Simulation summary

| Compound | Space group | Case | experimental value | Theory | Remark | Result |
|---|---|---|---|---|---|---|
| B₂AsSb | R3m, no. 160 | (112̄0)-oriented surface, 8.9 Å thick | - | DFT-PBEsol | - | surface energy σ 1.4 J m-2 |
| TiHf₂C₃ | P3̄m1, no. 164 | (101̄0)-oriented surface, 8.4 Å thick | - | DFT-PBE | - | surface energy σ 3.8 J m-2 |
| CuPt-ordered Ga2AsSb | R3m | - | - | DFT-r2SCAN | - | density of states N(E) averaged over approximately EF ± 0.4 eV 0.020 states/eV per atom |
| Mo₃TaS₅Se₃ | P3m1, no. 156 | - | - | DFT-PBEsol | doubtful: it includes the strain energy of another functional's geometry | formation enthalpy -0.9 eV atom⁻¹ |
| ZnPbO₂ | P4mm, no. 99 | sheet, 3 monolayers | - | DFT-r2SCAN | - | orientationally averaged effective hole mass (harmonic average) 0.546 m_e |
| MgNa₂Se₂ | Ibam, no. 72 | As(Se) center, 1/12 substitution | - | DFT-r2SCAN | - | net spin magnetisation per cell 0.999 μ_B; largest local spin magnetic moment μ_spin 0.339 μ_B |
| tetragonal CsAuI3 | I4/mmm | - | volume 41.49 Å³/atom (297 K, diffraction) | DFT-PBEsol | - | atomic volume 39 Å^3/atom |
| TaMo3S8 | - | sheet | - | DFT (LDA) | - | vacuum work function 6.1 eV |